Cu3 Fr1 S2 [P-3m1, no. 164], O(i)⁰, 36-atom cell, μi = μi(pure element)
functional: mBEEF
remark: doubtful: it includes the strain energy of another functional's geometry
formation energy: -0.08 eV

NiAl2O4 [I41/amd], Sb substituting for Al, 1 in 8
functional: DFT-PBEsol
density of states within about 0.4 eV of the Fermi level: 0.399 states/eV per atom
spin polarisation near the Fermi level: -99.13 %
net spin moment of the cell: 6 μB
largest spin moment on one atom: 1.310 μB

Mg2Hg2SeS3 [Pm]
functional: DFT-HSE06
remark: doubtful: it includes the strain energy of another functional's geometry
energy of mixing from MgHgSe2 and MgHgS2 in the Pmn21 structure: 14.53 meV/atom

As1 La1 S1 Sr1 [R3m, no. 160]
functional: DFT-PBEsol
remark: without LO-TO splitting
highest zone-center phonon: 206 cm⁻¹

Al1 Ge1 O3 [P-31m, no. 162]
functional: DFT-HSE06
volume: 11.6 Å³ per atom

Rb2 Sb2 Sn1 [C2/c, no. 15], Si(Sb), on 1 of 12 sublattice sites
functional: DFT-PBEsol
calculated gap between filled and empty levels: 0.246 eV

Au2 Y3 Zn1, slab cut parallel to the (110) plane, film thickness ~13 Å
functional: HISS
calculated band gap: 0.00 eV

Cu1 Mg1 Pd1 Zr1 [F-43m, no. 216], Pd(Mg)⁰, 32 atoms per supercell
functional: MS1
density of states within about 0.4 eV of the Fermi level: 0.653 states/eV per atom

Ge2 Mn1 Pd1 Sr1 [I-4m2, no. 119], v(Pd)⁰, 25-atom cell, μi = μi(pure element)
functional: DFT-r2SCAN
formation energy: 2.06 eV

C2 O1 Ti4 [C2/m, no. 12], (001)-oriented surface, 13.9 Å thick
functional: DFT-PBEsol
work function: 4.44 eV

Mn1 Ni1 S1 Te1 [R3m, no. 160], 2D form, number of layers: 1
functional: rVV10
cleavage energy: 0.48 J/m²

Pt2 S6 V1 [P-3m1, no. 164]
functional: PBEsol+DMFT
largest lasting moment of a d shell in the paramagnet: 0.996 μB
largest instantaneous moment of a d shell: 1.964 μB

beta-Mn2V2O7 [C2/m]
functional: DFT-PBEsol
largest spin moment on one atom: 3.872 μB
measured: Mn2V2O7 (alpha, triclinic, P-1): ordered moment = 5.19 μB (single crystal, for Mn, 4 K, single-crystal neutron diffraction refinement)

Bi1 Sb1 Se1 Te2 [Cm, no. 8], 2D form, thickness of 2 layers
functional: HISS
calculated band gap: 0.96 eV

Cd2 Ra1 Sb2 [P-3m1, no. 164], (11-20)-oriented surface, 12.0 Å thick
functional: DFT-HSE06
surface energy: 0.42 J/m²

Ag4 Au5 Ge1 [P4/mmm, no. 123], (110)-oriented surface, 8.2 Å thick
functional: DFT-HSE06
calculated band gap: 0.00 eV

Au1 O2 Rb5 Te1 [P4/mmm, no. 123]
functional: DFT-r2SCAN
volume: 33.9 Å³ per atom

ZrPt2Ag [I4/mmm], Ga substituting for Pt, 1 in 16
functional: DFT-r2SCAN
substitution energy: 1.21 eV

As1 Cs1 Zn1 [C2/m, no. 12], P(As), on 1 of 12 sublattice sites
functional: AM05
calculated widest gap near the Fermi level: 1.120 eV
calculated gap between filled and empty levels: 1.120 eV

As2 Ti1 Zr1 [P-3m1, no. 164], (11-20)-oriented surface, 3.7 Å thick
functional: DFT-HSE06
remark: doubtful: it includes the strain energy of another functional's geometry
surface energy: 1.07 J/m²

Ga1 Mg1 Rh1 [P31m, no. 157], v(Rh)⁰ (next to 6 Ga and 3 Mg), 27-atom cell, μi = μi(pure element)
functional: OFR2
remark: doubtful: it includes the strain energy of another functional's geometry
formation energy: 1.49 eV

Cd2 S1 Se2 Te1 Zn2 [Amm2, no. 38]
functional: vdW-DF-C09
hole mass (harmonic mean over directions): 0.190 m_e

Cd3 Ge2 Hg1 Te8 [C2, no. 5]
functional: DFT-PBEsol
calculated band gap: 0.76 eV

CdI2-type SiS2 [P-3m1], Ir substituting for Si, 1 in 9
functional: DFT (LDA)
remark: doubtful
net spin moment of the cell: 0.001 μB
largest spin moment on one atom: 0.000 μB